We ran DD-r²SCANH on Ti2PtNiGe2 (R3m) (+2% uniaxial strain along [0001]) and found that its calculated smallest direct gap is 1.524 eV.
We ran r2SCAN meta-GGA on NaLiTa2S4 (P-3m1) (-0.5% biaxial strain in the (0001) plane) and found that its energy relative to the unstrained cell is 0.622 meV/atom and its mean in-plane stress, positive in tension is -1.208 GPa.
When AgY2Mg (P4/mmm) is calculated with r2SCAN meta-GGA, the formation energy is -0.22 eV/atom.
When AlHg2CuSe4 (I-42m) is calculated with r²SCANh, the calculated smallest direct gap is 0.824 eV.
In the lab, unstrained VScO4 (I41/amd) shows an optical gap of 3.49 eV (77 K, lowest band of the luminescence excitation spectrum). When scheelite-type VScO4 (-0.75% equibiaxial strain in (001)) is calculated with DD-r²SCANH, the calculated band gap is 4.41 eV.
We ran r²SCAN+SOC on Al2Ga3N4P (Cm) (remark: doubtful: it includes the strain energy of another functional's geometry) and found that its formation energy is -0.84 eV/atom.
When CuCoBaP2 (I-4m2) is calculated with r2SCAN meta-GGA, the volume is 18.7 Å³/atom.
When WMnBaO6 (P312) (-2% strain applied along the [11-20] axis) is calculated with WC, the largest spin moment on one atom is 2.628 μB.
When BiP5 (Cm) is calculated with HSE06+D3(BJ), the calculated band gap is 0.64 eV.
We ran HSE06 hybrid DFT on CaMg5P4 (P-3m1) and found that its elastic constant C13 is 30.66 GPa, its elastic constant C33 is 107.0 GPa, its elastic constant C44 is 37.68 GPa, its Poisson's ratio (Hill average) is 0.264, its longitudinal speed of sound in a polycrystal is 6.906 km/s and its transverse speed of sound in a polycrystal is 3.912 km/s.
We ran rVV10 on Cs2SnBrCl3I2 (Fmm2) (remark: doubtful: it includes the strain energy of another functional's geometry) and found that its formation energy is -1.54 eV/atom.
We ran r2SCAN meta-GGA on AlHf2N (Immm) and found that its formation energy is -0.78 eV/atom.
We ran HSE06 hybrid DFT on YVOSe2 (C2/m) (at 5 GPa) and found that its net magnetic moment is 0.40 μB/atom.
Experiment gives MgGeN2 (Pna21) a band gap of 4.28 eV (film, optical transmittance). We ran r2SCAN meta-GGA on MgGeN2 (I-42d) (at 6 GPa) and found that its calculated band gap is 3.40 eV.
When BeZn5Te6 (P3m1) is calculated with DFT (PBEsol), the volume is 26.9 Å³/atom.
We ran DFT-LDA on ordered Ba0.5Sr2.5SiO5 (Fmm2) (remark: doubtful) and found that its hole mass (harmonic mean over directions) is 1.208 m_e.
When BaSrCa2Au4Zn4 (C2/m) is calculated with HSE06 hybrid DFT, the formation energy is -0.56 eV/atom.
When Al5C3N (P6_3mc) (-0.5% strain applied along the [11-20] axis) is calculated with DFT (PBEsol), the static dielectric constant is 15.2.
We ran TPSS on YAl2 (P6/mmm) (-1% biaxial strain in the (0001) plane) and found that its volume is 20.6 Å³/atom.
When Cu3ZnLa2 (Pmm2) is calculated with DFT (PBEsol), the formation energy is -0.20 eV/atom.
When PbZrBa2O6 (I4/m) is calculated with DFT (PBEsol), the volume is 15.0 Å³/atom.
When ordered Ge0.5Si0.5C (P-4m2) is calculated with MACE-MPA-0 (machine-learned potential), the volume is 11.4 Å³/atom.
When PdBaP (P6_3/mmc) is calculated with r2SCAN meta-GGA (remark: doubtful), the resistivity from phonons at 300 K (along c) is 526.8 μΩ cm.
We ran HSE12s on PtAu3 (Pmm2) and found that its volume is 16.9 Å³/atom.